DFT results

formula; symmetry; method; theoretical min. direct gap [eV]; experiment
h-LuMnO3; P6_3cm; PBE0; 3.44; LuMnO3 (P63cm): smallest direct gap 1.5 eV (film, direct Tauc plot)